Simulation summary

According to GGA-PBE, α-quartz germanium oxide (P3₁21) has a shear modulus of 26 GPa and a Young's modulus of 63 GPa. Experiment gives GeO2 (amorphous) a Young's modulus of 43.1 GPa. Experiment gives GeO2 (amorphous, vitreous) a shear modulus of 18.1 GPa (298 K).
At the HSE06 hybrid DFT level, AuRbSe₂ (C2/m) shows a computed least direct gap of 1.75 eV, a density of 5.30 g/cm³ and an energy above competing phases of 36 meV/atom.
At the r2SCAN meta-GGA level, LiMg6NiO8 (P4/mmm) shows a largest atomic moment of 0.76 μB, a magnetisation of 0.00 T, a size of the spin polarisation at Fermi level of 0.0 % and a lead of parallel spins over the best other order of -33 meV per magnetic atom.
According to GGA-PBE, AuLaTe (P6̄2m) has a computed band gap of 0.00 eV.
At the r2SCAN meta-GGA level, SnIr₂Mg₂ (P4/mbm) shows a magnetic moment of 0.00 μB/atom.
According to r2SCAN+rVV10, Tm₂TeO₆ (P3̄1m) has a density of 7.11 g/cm³ and an energy above competing phases of 325 meV/atom.
According to r2SCAN meta-GGA, full-Heusler AlFeCo₂ has a largest atomic moment of 2.93 μB, a magnetisation of 1.29 T and a size of the spin polarisation at Fermi level of 64 %. In experiments on AlFeCo2 (Fm-3m), the saturation magnetisation is 1.23 T (bulk). In experiments on CoFe0.5Al0.5 (Pm-3m), the ordered moment is 2.68 μB (film, 10 nm, for Fe, 300 K, XMCD sum rules).
At the HSE06 hybrid DFT level, UBaRa₂O₆ (Fm3̄m) shows a computed band gap of 4.02 eV.
According to r2SCAN+U, CoLiP₃O₉ (P2₁) (element: Li) has an energy above rivals once emptied of Li of 56 meV per atom.
At the HSE06 hybrid DFT level, ordered LaI₂.₂₅Br₀.₇₅ (P1) shows a computed least direct gap of 3.44 eV.
According to GGA-PBE, RhSbTe₃ (Pnma) has a formation energy of -0.26 eV/atom.
At the HSE06 hybrid DFT level, K₃YF₆ (potassium hexafluoroyttrate) (P2₁/c) shows a computed band gap of 8.74 eV.